According to Stillinger-Weber (force field), CdZnSeTe (R3m, #160) (+0.8% biaxial strain in the (10-10) plane) has a mean atomic volume of 28.3 Å3/atom.
According to SevenNet-l3i5 (machine-learned potential), AgCuSc2S4 (I-42m, #121) has a mean atomic volume of 23.0 Å3/atom.
According to r2SCAN, YMoN3 (P2_1/m, #11) has a formation energy of -1.11 eV/atom.
At the PBEsol level, MoAl5 (P-62m) shows an electrical resistivity at 300 K of 31.0 μΩ-cm.
According to PBEsol on HSE06 bands+SOC, InGa2P2As (I-4m2, #119) has a spherically averaged electron mobility μ_n (300 K) of 3496 cm²/(V s), an electron mobility (⊥ c, 300 K) of 3622 cm²/(V s), an electron mobility parallel to c at 300 K of 3242 cm²/(V s), an orientation-averaged mobility of holes at 300 K of 333.3 cm²/(V s), a mobility of holes parallel to the basal plane at T = 300 K of 368.1 cm²/(V s) and a 300 K hole mobility along the crystallographic c axis of 263.5 cm²/(V s).
At the PET-OMAD-S (machine-learned potential) level, YGa2AlN4 (Pmm2) shows a formation energy of -0.97 eV/atom.
At the BEEF-vdW level, RuAg3 (P-6m2, #187) (on the lattice of RuRh3) (remark: doubtful) shows a largest local magnetic moment (spin contribution) of 0.705 Bohr magnetons.
At the PBEsol level, SrMg2H6 (P4/mmm, #123) shows a mean atomic volume of 12.5 Å3/atom.
At the r2SCAN level, BaCN2 (R-3m, #166) shows a mean atomic volume of 20.4 Å3/atom.
At the HSE06+D3(BJ) level, HfZrTiTe6 (P312, #149) shows a second-order elastic constant C33 of 70.56 GPa, a second-order elastic constant C44 of 29.49 GPa and a Hill-averaged Poisson ratio of 0.180.
At the PBEsol level, Sr2ScO3Cl (P4/nmm) (-3% uniaxial strain along [110]) shows a strain energy per atom of 7.803 meV per atom and a stress along the uniaxial loading direction (positive for tension) of -5.125 GPa.
At the PBEsol level, LaAl2Si2 (P-3m1, #164) (+3% biaxial strain in the (0001) plane) (remark: without LO-TO splitting) shows a highest phonon wavenumber at q = 0 (without LO–TO splitting) of 337 cm^-1.
According to HSE06, Mg3BN3 (P6_3/mmc, #194) (-1% biaxial strain in the (0001) plane) has an out-of-plane strain ε_⊥ for the (0001) orientation of 0.474 %.
According to r2SCAN, rock-salt ZrO (Fm-3m, #225) has a mean atomic volume of 12.0 Å3/atom. When ZrO (Fm-3m) is measured, the volume is 12.33 Å³/atom (diffraction).
At the PBEsol level, WRhPtNi (I-4m2, #119) shows a formation energy of -0.28 eV/atom.
At the r2SCAN level, NbMoN (P4/nmm) (-1% biaxial strain in the (001) plane) (remark: without LO-TO splitting) shows a highest phonon wavenumber at q = 0 (without LO–TO splitting) of 575 cm^-1.